Calculated properties

We ran rev-vdW-DF2 on ScF3 (R-3c) (remark: has imaginary modes) and found that its cell volume per atom is 15.5 Å³ per atom. In experiments on ScF3 (Pm-3m), the volume is 16.15 Å³/atom (300 K, diffraction).

We ran transition-state theory on optB88-vdW//r2SCAN+rVV10 on tetraisopropoxohafnium adsorbed on a full inhibitor layer of (dimethylamino)trimethylsilane (bound by SiMe3(NMe2) → SiC5H14N* + ½ H2; 2.0 per nm²), less one molecule per cell, on bare W(110) (1.48 nm² cell, gas at 10 Pa) (remark: not checked against measurements; with estimated vibrations) and found that its log10 of the equilibrium site occupancy (fraction of sites) by the intact molecule at 250 °C, neglecting reactions is -2.7.

We ran HSE06 on intact Ga–O bond near the amorphous HfO₂/amorphous InGa₃Zn₂O₈ interface (2.2 Å into the amorphous InGa3Zn2O8 from interface 1, total charge 0, reaction: Ga-O + HF → Ga-F + H-O) (remark: one path at one site in one model; the bonds that change differ from those named; an end point may not be fully relaxed; more than one step, with one saddle converged; not checked against measurements) and found that its energy at the top of the minimum-energy path relative to the unreacted neutral site and isolated HF is 0.74 eV.

When the band of the Ge-H stretch of GeH bonded to three Si (one mode per cell) at the reacting site before the step Cl* + H* → HCl(g) (at the two atoms of one dimer (Si-Cl and Ge-H)) on (001)-oriented silicon (2×1 surface, bare apart from the active site) (in-plane cell area of 2.4 nm²) is calculated with PBEsol, the d_avg of the bonds involved in the stretching mode is 1.546 Å.

We ran LDA on Ta- and N-doped o-Hf₀.₅Zr₀.₅O₂ (Pca2₁), Ta on 6.25% of cation sites and N on 3.12% of anion sites (zero stress, one Hf₁₅Zr₁₅Ta₂O₆₂N₂ SQS supercell, coherent switching path through the t-phase) (remark: the same calculation in r2SCAN+rVV10 missed its lab check; real films switch at far lower fields) and found that its intrinsic coercive field from max. dE/dP along the path, forward switching is 14.2 MV/cm and its intrinsic switching field from the maximum slope of the energy path, backward is 14.9 MV/cm.

We ran r2SCAN with semicore states on an O atom (bonded to 2 Ga and 1 Zn at 1.82 to 1.98 Å) in amorphous In-Ga-Zn-O (In:Ga:Zn = 1:3:2) (no defects, quench #4) (remark: such values missed their lab check; a learned potential made the glass) and found that its nuclear quadrupole coupling constant C_Q of ¹⁷O is 4.70 MHz.

We ran HSE06 on r2SCAN geometries on an O atom (bonded to 1 In and 2 Ga; 2.63 Å from the defect) at an O vacancy holding one H (charge -1; as H on metal; the missing O was bonded to 1 Ga and 2 Zn; nearest metals Zn at 1.6 Å, Zn at 1.9 Å, Ga at 2.0 Å, Zn at 2.9 Å and Ga at 3.3 Å) in amorphous In-Ga-Zn oxide (In:Ga:Zn = 1:1:2) (remark: such values missed their lab check; a learned potential made the glass; it may ionize in a larger cell; metals trap two of the electrons, and in HSE06 such forms are almost never as stable as charge +1) and found that its nuclear quadrupole coupling constant C_Q of ¹⁷O is 5.30 MHz.

We ran r2SCAN+rVV10 + transition-state theory with a kT/h prefactor on a near-interface oxygen vacancy at the Al₂O₃/In₀.₅Ga₀.₅As(001) interface with cation termination (0.1 Å into the In0.5Ga0.5As from interface 1, the upper cation-terminated (001) face of In0.5Ga0.5As against Al2O3, total charge 0, reaction: the O vacancy + H2 → 2 H on its cations) (remark: one path at one site in one model; an end point may not be fully relaxed; not checked against measurements) and found that its order of magnitude, log10(k/s⁻¹), of the forward rate with zero-point vibrational energy correction at 125 °C is -11.8 and its order of magnitude, log10(k/s⁻¹), of the forward rate with zero-point vibrational energy correction at 400 °C is -1.5.